DFT results

Compound  Symmetry  Method  Remark  Result  experiment
monoclinic Ba₂BiO₆Ta  -  HSE06 hybrid DFT  -  calculated E_g (direct) 3.60 eV  Ba2BiO6Ta (R-3): band gap 3.2 eV (film, 40 nm, optical absorption)
lead(II) oxide  No. 129  r2SCAN meta-GGA  -  calculated E_g (direct) 2.50 eV  smallest direct gap 2.84 eV (300 K, optical absorption)
lithium zinc silicate  No. 31  r2SCAN meta-GGA  -  calculated E_g (direct) 4.65 eV  -
GeSeTe₃Zr  No. 11  HSE06 hybrid DFT  -  calculated E_g (direct) 0.42 eV; calculated band gap with SOC 0.37 eV  -
As₂Se₆SnTl₂  No. 147  HSE06 hybrid DFT  -  calculated E_g (direct) 1.34 eV  -
AlPO4  C2/c  r²SCAN+rVV10  -  calculated E_g (direct) 6.30 eV  -
AgNaS₄Y₂  No. 10  HSE06 hybrid DFT  -  calculated E_g (direct) 3.27 eV  -
Cu2GaAlSe4  I-4  HSE06 hybrid DFT  -  calculated E_g (direct) 1.78 eV  -
boron nitride  No. 67  HSE06 hybrid DFT  -  calculated E_g (direct) 4.36 eV  BN (hexagonal (layered), P63/mmc): smallest direct gap 6.42 eV (film, 300 K, photocurrent excitation spectroscopy)
F₂GeOSn  No. 12  HSE06 hybrid DFT  -  calculated E_g (direct) 3.99 eV  -
silver titanate  No. 12  HSE06 hybrid DFT  -  calculated E_g (direct) 2.44 eV  -
BBeKO₃  No. 176  r²SCAN+rVV10  -  calculated E_g (direct) 4.71 eV  -
CsRbLi6S4  Cm  HSE06 hybrid DFT  -  calculated E_g (direct) 4.21 eV  -
AgAuBr₄  No. 140  HSE06 hybrid DFT  -  calculated E_g (direct) 1.49 eV  -
thorium titanate  No. 12  HSE06 hybrid DFT  -  calculated E_g (direct) 4.95 eV  -
NaBeSi2P  P3m1  HSE06 hybrid DFT  -  calculated E_g (direct) 2.06 eV  -
AsISe  No. 156  HSE06 hybrid DFT  -  calculated E_g (direct) 1.75 eV  -
GeSSeSr  No. 4  HSE06 hybrid DFT  -  calculated E_g (direct) 2.31 eV  -
orthorhombic calcium zirconate  -  HSE06 hybrid DFT  -  calculated E_g (direct) 5.64 eV  -
dysprosium orthogallate  No. 185  HSE06 hybrid DFT  4f levels left out  calculated E_g (direct) 4.75 eV  -
AlFrO₄Si  No. 216  HSE06 hybrid DFT  -  calculated E_g (direct) 6.32 eV; ρ 4.79 g/cc; energy relative to competing phases 63 meV/atom  -
chalcopyrite zinc silicon nitride  -  HSE06 hybrid DFT  -  calculated E_g (direct) 4.76 eV  -
yttrium oxybromide  No. 129  HSE06 hybrid DFT  -  calculated E_g (direct) 5.78 eV  -
vacancy-ordered double perovskite cesium tellurium iodide  -  HSE06 hybrid DFT  -  calculated E_g (direct) 2.13 eV  -